rhombohedral KNbO3 [R3m] was studied in r²SCAN (remark: without LO-TO splitting), where its highest zone-center phonon equals 592 cm⁻¹. In the lab, KNbO3 (R3m) shows a highest zone-centre phonon of 600 cm⁻¹ (A1(TO) frequency).

Within HSE, LuAuOS [#67] is found to have a volume of 17.2 Å³ per atom.

Sc2Al3N5 [#44] was studied in GGA-PBEsol (remark: without LO-TO splitting), where its highest zone-center phonon equals 745 cm⁻¹.

Within r²SCAN, BeZn4S5 [#119] (ε_biax = +2.4% in the (001) plane) is found to have a theoretical smallest direct gap of 3.053 eV.